DFT results

PET-OMat-S+D3(BJ) (machine-learned potential) predicts that W3MoSe6Te2 (Pm) has a shear modulus (VRH average) of 32.26 GPa, an E_VRH of 80.15 GPa, an ω_max(Γ) of the simulation cell of 324.2 1/cm and a polycrystalline Poisson's ratio ν (Hill average) of 0.242. SevenNet-0 (machine-learned potential) gives CdZnSnGeO6 (R3) a shear modulus (VRH average) of 38.33 GPa, an E_VRH of 100.5 GPa, a c11 of 244.7 GPa, a c12 of 117.3 GPa, a c13 of 49.56 GPa and a c33 of 70.49 GPa. MACE-MPA-0 (machine-learned potential) predicts that diamond cubic silicon has a shear modulus (VRH average) of 49.14 GPa, an E_VRH of 123.9 GPa, a c11 of 127.3 GPa, a c12 of 65.86 GPa, a c44 of 67.30 GPa and a polycrystalline Poisson's ratio ν (Hill average) of 0.261. In experiments on it, the shear modulus is 66.5 GPa, the Young's modulus is 160 GPa (300 K, nominal value), the C11 is 166 GPa (diamond, ultrasonic wave propagation), the C12 is 64 GPa (cubic, single crystal, 298 K, adiabatic), the C44 is 79.6 GPa (diamond, single crystal, pure) and the Poisson's ratio is 0.23 (substrate). MACE-MPA-0 (machine-learned potential) gives La3Rh3SnSb2 (#38) a shear modulus (VRH average) of 33.86 GPa, an E_VRH of 90.42 GPa, an ω_max(Γ) of the simulation cell of 169.8 1/cm, an E_mix (ref. LaRhSn and LaRhSb, both P-62m) of -5.060 meV per atom, a polycrystalline Poisson's ratio ν (Hill average) of 0.335 and a longitudinal sound speed in the polycrystalline material of 3.979 km/s. PBE predicts that La2AlGaO6 (#148) has a shear modulus (VRH average) of 78.38 GPa, an E_VRH of 203.9 GPa, an ω_max(Γ) of the simulation cell of 695.5 1/cm and an E_mix (ref. LaGaO3 and LaAlO3, both R-3c) of 4.178 meV per atom. SevenNet-0 (machine-learned potential) predicts that SnSiGeC3 (#8) has a shear modulus (VRH average) of 89.55 GPa, an E_VRH of 228.6 GPa, an ω_max(Γ) of the simulation cell of 785.8 1/cm and an E_mix (ref. SnSi2C3 and SnGe2C3, both P3m1) of -5.127 meV per atom. MACE-MPA-0 (machine-learned potential) predicts that ScBiAl2O6 (#146) has a shear modulus (VRH average) of 86.04 GPa, an E_VRH of 216.3 GPa, an ω_max(Γ) of the simulation cell of 704.8 1/cm, an E_mix (ref. BiAlO3 and ScAlO3, both R3c) of 36.13 meV per atom, a polycrystalline Poisson's ratio ν (Hill average) of 0.257 and a longitudinal sound speed in the polycrystalline material of 6.511 km/s. PBE gives Ag4Br3Cl (#221) a shear modulus (VRH average) of 8.32 GPa, an E_VRH of 23.32 GPa, an E_mix (ref. AgBr and AgCl, both Fm-3m) of 3.178 meV per atom, a polycrystalline Poisson's ratio ν (Hill average) of 0.402, a longitudinal sound speed in the polycrystalline material of 2.895 km/s and a transverse sound velocity vt of the polycrystalline aggregate of 1.171 km/s.